Calculated properties

Si2GeC [P63mc] / LDA / cell volume per atom: 14.7 Å³ per atom
MgGa2O4 [R3m] / PBE / D<sub>calc</sub>: 5.066 g/cm³ / average nearest-neighbor distance: 1.956 Å / length of lattice vector a: 5.961 Å / lattice parameter c: 14.55 Å / minimum pair distance r<sub>min</sub> around Ga sites: 1.911 Å; vs experiment: MgGa2O4 (spinel, Fd-3m): density 5.298 g/cm³ (X-ray density)
SnSi<sub>5</sub>C<sub>6</sub> [P3m1, #156] / PW91 / harmonic average of the effective mass of holes over crystal directions: 0.610 m₀
HfSe<sub>2</sub> (hafnium diselenide), sheet, uniaxial strain ε<sub>yy</sub> = +2.4%, y in-plane and ⊥ shortest lattice vector / LDA / lowest zone-center optical phonon frequency (negative if imaginary): 94.72 cm^-1
ScN [P63/mmc], +1.5% biaxial strain in the (0001) plane, other dimensions held / optB88-vdW / m<sub>e</sub>*: 0.38 m₀
SiP (silicon phosphide), sheet / PBEsol / calculated band gap: 1.79 eV
W<sub>2</sub>Re<sub>2</sub>S<sub>4</sub>TeSe<sub>3</sub> [Pm, #6], under an applied pressure of 2 GPa / PBE+D3(BJ) / DOS near E<sub>F</sub> (about ±0.4 eV): 0.386 states/eV per atom
Sc<sub>3</sub>AlN<sub>4</sub> [Cmmm, #65] / CHGNet 0.3.0 (machine-learned potential) / cell volume per atom: 10.7 Å³ per atom
As2P5I3 [Cm], at 8 GPa / PBE+D3(BJ) / longest P–X distance (X = first-shell neighbor): 2.440 Å / relative change in volume ΔV/V<sub>0</sub>: -21.26 %
Sc<sub>2</sub>InGaO<sub>6</sub> [P-6m2, #187] / PBE / m<sub>e</sub>*: 0.40 m₀
rutile germanium dioxide [P4<sub>2</sub>/mnm, #136], biaxial ε<sub>∥</sub> = +2%, (100) plane / revPBE+D3(BJ) / strain energy E<sub>s</sub>: 8.611 meV atom⁻¹ / average in-plane stress (tensile positive): 7.328 GPa
K<sub>2</sub>SeBr<sub>6</sub> (potassium hexabromoselenate) [Fm-3m, #225], under an applied pressure of 1 GPa / MACE-MPA-0 (machine-learned potential) / cell volume per atom: 32.5 Å³ per atom; vs experiment: K2SeBr6 (Fm-3m) at ambient pressure: volume 30.91 Å³/atom (diffraction)
FePt<sub>2</sub> [I4/mmm, #139] / PW91 / DOS near E<sub>F</sub> (about ±0.2 eV): 0.708 states/eV per atom / mean carrier speed at the Fermi energy: 5.195 10⁵ m/s / spin polarization near the Fermi level: -31.23 % / highest spin moment of any atom: 2.970 μ_B
Ga<sub>2</sub>AsSb [P-4m2, #115], under an applied pressure of 2 GPa / PBEsol / calculated band gap: 0.21 eV; vs experiment: GaAs0.5Sb0.5 (alloy, F-43m) at ambient pressure: band gap 0.81 eV
Re2S3Se, sheet, on the lattice of W2S3Se / LDA (remark: doubtful) / E<sub>vac</sub> − E<sub>F</sub>: 5.06 eV
Mo<sub>4</sub>S<sub>3</sub>Se<sub>4</sub>Te [Cm, #8] / LDA / calculated band gap: 0.58 eV